Simulation summary

crystal; space group; case; functional; remark; net magnetization [μB per atom]; lab value
VTiO₄; #119; (100) facet, d_slab = 3.8 Å; DFT (PBE); -; 0.14; -
FeB; -; (001) film, about 8 Å thick, with Mn for the outermost Fe; DFT (PBE); -; 0.98; -
Cr₃Se₄; #12; (001) facet, d_slab = 11.2 Å; DFT (r2SCAN); -; 1.43; -
Na2CuF4; P21/c; -; mBJ; -; 0.14; -
VMn₂SbTe₅; #156; sheet, 1L nanosheet; PBE+D3(BJ); -; 1.26; -
Heusler Fe₂MnSi; -; -; DFT (LDA); -; 0.75; saturation moment per atom = 0.65 μB (magnetization)
GaAl₂TiO₆; #146; -; DFT (PBEsol); -; 0.10; -
Cr₃Te; #225; (110) facet, d_slab = 8.3 Å; WC; doubtful; 0.17; -